Simulation summary

tetragonal cadmium mercury selenide (CdHgSe2) [P-4m2], biaxially strained by +1% in the (001) plane | PBE+D3(BJ) | calculated band gap 0.0 eV
tetragonal Sc2LaS4Cl [P4/mmm] | DFT (PBEsol) | calculated density 2.934 g cm⁻³ | mean nearest-neighbour (NN) spacing 2.527 Å | lattice parameter a 4.771 Å | length of lattice vector c 9.757 Å | mean bond length between the Cl site and its 2 nearest neighbours 2.436 Å
ScYAl2O6 [P-3m1], -1% biaxial strain in the (0001) plane | DFT-LDA | effective mass of electrons 0.43 mₑ
B2AlSb3 [I-4m2] | DFT (PBEsol) | Voigt–Reuss–Hill shear modulus 51.31 GPa | Hill Young's modulus EH 127.3 GPa | second-order elastic constant C11 161.4 GPa | second-order elastic constant C12 25.77 GPa | second-order elastic constant C13 53.91 GPa
La2RuAlO6 [Fm-3m] | DFT-LDA | V/N 11 A^3/atom
tetragonal mercury zinc fluoride (HgZnF4) [I4_1/amd] | SevenNet-0 (machine-learned potential) | frequency of the lowest Γ-point optical mode (negative values denote imaginary frequencies) -174.0 cm⁻¹
C15 ZrV2 [Fd-3m], +1% biaxial strain in the (110) plane | SevenNet-l3i5 (machine-learned potential) | elastic strain energy 0.085 meV atom⁻¹ | mean in-plane stress σ∥ (positive = tensile) 0.047 GPa
tetragonal ruthenium nitride (Ru8N5) [P4/mmm] | DFT-LDA | electronic DOS in a window of about ±0.4 eV centered on the Fermi energy 1.161 states/eV per atom
trigonal scandium gallium nitride (ScGaN2) [P3m1] | PBE+SOC | calculated band gap 2.1 eV
trigonal cesium copper aluminum chloride (Cs2CuAlCl6) [P-3m1] | DFT-LDA (remark: doubtful: it includes the strain energy of another functional's geometry) | ΔHf -1.7 eV atom⁻¹
orthorhombic Al2In4P3As3 [Pmm2] | DFT (PBEsol) | compression modulus 67 GPa
MnFeNi2 [Pmm2] | SCAN (remark: doubtful: the result may owe much to the strain of another method's geometry) | net spin moment 1.9 μ_B/atom
rhombohedral gallium arsenide (GaAs) [R-3m] | CHGNet 0.3.0 (machine-learned potential) | compression modulus 48 GPa; vs measured: GaAs (cubic, F-43m): bulk modulus = 75 GPa
rhombohedral gallium sulfide (GaS) [R-3m], biaxially strained by +1.2% in the (0001) plane | SevenNet-0+D3(BJ) (machine-learned potential) | V/N 22 A^3/atom; vs measured: unstrained GaS (P63/mmc): volume = 21.57 Å³/atom (diffraction)
orthorhombic Ag-Cu-Al compound AgCuAl4 [Cmmm] | PET-OMat-S (machine-learned potential) | compression modulus 78 GPa
monoclinic indium gallium oxide (InGaO3) [Cm] | DFT (PBEsol) (remark: doubtful) | hole eff. mass (directional harmonic avg.) 3.572 mₑ
Ta2NbCN2 [Ima2] | PET-OMat-S (machine-learned potential) | ΔHf -0.9 eV atom⁻¹
rhombohedral lead zirconium titanium oxide (Pb2ZrTiO6) [R3m], biaxially strained by +0.8% in the (0001) plane | DFT (PBEsol) | effective mass of electrons 1.26 mₑ
monoclinic strontium silver copper oxide (Sr4AgCuO8) [C2/m] | vdW-DF-C09 (remark: doubtful: it includes the strain energy of another functional's geometry) | ΔHf -2.0 eV atom⁻¹
monoclinic platinum palladium nickel silicide (Pt2PdNiSi4) [Pm], biaxially strained by +1.5% in the (001) plane | PW91 | electronic DOS in a window of about ±0.2 eV centered on the Fermi energy 0.249 states/eV per atom
trigonal Li-Mg compound LiMg2 [P-3m1] | MEAM (force field) | V/N 22 A^3/atom
orthorhombic magnesium hafnium oxide (MgHf2O5) [Cmcm] | SevenNet-0 (machine-learned potential) | V/N 14 A^3/atom
trigonal Co-Ni-Al compound CoNiAl [P3m1], under biaxial strain of -2.25% in the (10-10) plane, other dimensions fixed | DFT (PBEsol) (remark: doubtful) | elastic strain energy 15.23 meV atom⁻¹
orthorhombic Zr2S3Te [Pmn2_1], with the lattice vectors of Mo2S3Te | DFT-LDA (remark: doubtful) | electronic DOS in a window of about ±0.4 eV centered on the Fermi energy 0.601 states/eV per atom
orthorhombic titanium vanadium niobium oxide (TiV2NbO8) [Cmmm], biaxially strained by -1.2% in the (100) plane | DFT (PBEsol) | V/N 10 A^3/atom
face-centered cubic Nb | DFT (PBE) | calculated density 8.257 g cm⁻³ | mean nearest-neighbour (NN) spacing 2.978 Å | lattice parameter a 4.212 Å | mean bond length between the Nb site and its 12 nearest neighbours 2.978 Å; vs measured: Nb (Im-3m): density = 8.55 g/cm³ (298 K)
orthorhombic rubidium potassium selenide (RbKSe3) [Cmc2_1], with the lattice vectors of RbKS3 | HSE06@PBE | calculated band gap 1.5 eV
tetragonal lanthanum yttrium aluminum oxide (LaYAl2O6) [I-42m], biaxially strained by -1.5% in the (001) plane | r2SCAN meta-GGA (remark: doubtful) | hole eff. mass (directional harmonic avg.) 1.462 mₑ
FeCoAu [Pmm2] | r2SCAN meta-GGA | net spin moment 1.6 μ_B/atom
PdIr3GeSi3 [Pm] | SevenNet-l3i5 (machine-learned potential) | compression modulus 164 GPa
orthorhombic BiSbS3 [Immm] | rev-vdW-DF2 (remark: doubtful: it relaxed to a cell whose proportions differ from the given one's by over 8%) | electronic DOS in a window of about ±0.2 eV centered on the Fermi energy 0.385 states/eV per atom
rhombohedral SnPbSeTe [R3m] | DFT (PBEsol) | lattice parameter a 4.381 Å | length of lattice vector c 21.45 Å | calculated density 7.443 g cm⁻³ | mean nearest-neighbour (NN) spacing 3.046 Å | min. Pb–1NN distance 3.076 Å | first-shell Pb bond distance (max.) 3.193 Å